Calculated properties

Compound  Symmetry  System  experiment  Method  Remark  Result
hexagonal InGaO3  P63/mmc  at 6 GPa  InGaO3 (P63/mmc) at ambient pressure: volume = 11.42 Å³/atom (diffraction)  PBEsol  -  average volume per atom 11 Å³/atom
trigonal Sn₃N₄  P31c  -  Sn3N4 (γ, spinel, Fd-3m): shear modulus = 64 GPa (nanoindentation)  PET-OMAD-S (machine-learned potential)  -  isotropic shear modulus μ (Hill approximation) 45.56 GPa; Young's modulus E in the Hill approximation 122.2 GPa; single-crystal elastic constant C11 185.9 GPa; single-crystal elastic constant C12 98.44 GPa; single-crystal elastic constant C13 96.45 GPa; single-crystal elastic constant C33 200.7 GPa
tetragonal CSi₃  P4̄m2  -  -  LDA  -  total density of states (TDOS) at E_F 0.116 states/eV per atom
Sn  Fmmm  -  -  LDA  doubtful: it includes the strain energy of another functional's geometry  total-energy difference E − E_Pm3̄m 13.42 meV atom⁻¹
orthorhombic La₄Os₄Fe₂O₁₉  I222  -  -  PBE+U  -  formation enthalpy -2.4 eV atom⁻¹
orthorhombic Mg₃ZnO₄  Cmmm  -0.8% [010] uniaxial strain  -  PBE  doubtful  hole effective mass m_h* harmonically averaged over directions 1.536 m₀
trigonal CuSbSe₂  P3m1  -  CuSbSe2 (Pnma): band gap = 1.09 eV (approximate value)  TPSS  -  theoretical bandgap 0.0 eV
Sc2BiSbSe4Te2  -  sheet, -2% biaxial strain in its plane  -  HSE06  -  theoretical bandgap 1.6 eV
Sn2S2SeTe  -  sheet  -  HSE06  doubtful: the step to a band edge, which was taken from another method's bands, may not hold here  electron affinity (EA) 5.1 eV
trigonal YGaAlN₃  P3m1  lattice fixed to that of YScAlN₃  -  PBE0  -  theoretical lowest direct bandgap 3.435 eV
MnNiAlSn  F-43m  on the lattice of MnNiGaSn  -  PW91  -  magnetic moment per atom 1.0 μB per atom
tetragonal NdZn₂Si₂  I4/mmm  at p = 8 GPa  -  PBEsol  -  volume change -7.344 %
MgZn3O4  Amm2  -3% uniaxial strain along [010]  -  CHGNet 0.3.0 (machine-learned potential)  -  average volume per atom 13 Å³/atom
cubic Li₂InMg  Fm3̄m  at p = 2 GPa  -  PET-OMat-S (machine-learned potential)  -  polycrystalline longitudinal elastic wave velocity v_l 4.593 km s⁻¹; transverse wave speed c_T in a polycrystalline solid 2.812 km s⁻¹; elastic Debye temperature θ_D 354.3 K
trigonal Ir₂TlPb₂  P3̄m1  +2.4% [0001] uniaxial strain  -  r2SCAN  doubtful: it includes the strain energy of another functional's geometry  strain-induced change in total energy 1.938 meV atom⁻¹
tetragonal HfZrO₄  P4̄m2  (001) plane strained biaxially by +2%  -  SevenNet-0+D3(BJ) (machine-learned potential)  -  lowest zone-center optical phonon frequency (negative if imaginary) -31.55 cm^-1
tetragonal Co₃Pt₂Si₁₀  I4/mmm  -  -  PET-OMat-S (machine-learned potential)  -  single-crystal elastic constant C44 49.81 GPa; Poisson's ratio from the Hill-averaged bulk and shear moduli 0.348; polycrystalline longitudinal elastic wave velocity v_l 5.617 km s⁻¹; transverse wave speed c_T in a polycrystalline solid 2.712 km s⁻¹; elastic Debye temperature θ_D 375.7 K
Fe2CoMnB2  Fmm2  -  -  MACE-MPA-0 (machine-learned potential)  -  K_0 174 GPa
Heusler ZnCo₂Ge  -  at p = 8 GPa  -  r2SCAN  -  electronic DOS in a window of about ±0.2 eV centered on the Fermi energy 0.672 states/eV per atom; Fermi velocity averaged over the Fermi surface 2.580 10⁵ m/s
orthorhombic HfSnO₄  Cmmm  (001) plane strained biaxially by -1%  -  PBEsol  -  strain-induced change in total energy 2.893 meV atom⁻¹; mean in-plane normal stress in the tension-positive convention -3.551 GPa
Ba3SrTe4  Pm-3m  -  -  r2SCAN  -  hole effective mass m_h* harmonically averaged over directions 0.415 m₀
rhombohedral Li₂TaNbO₆  R3  -  -  PBEsol  -  hole effective mass m_h* harmonically averaged over directions 1.775 m₀
trigonal In₃GaAl₂N₆  P3m1  -  -  PBE  -  electron effective mass 0.09 m₀
tetragonal Ba₂TiSnSe₆  P4/mmm  -  -  PBE  doubtful  electronic DOS in a window of about ±0.2 eV centered on the Fermi energy 0.492 states/eV per atom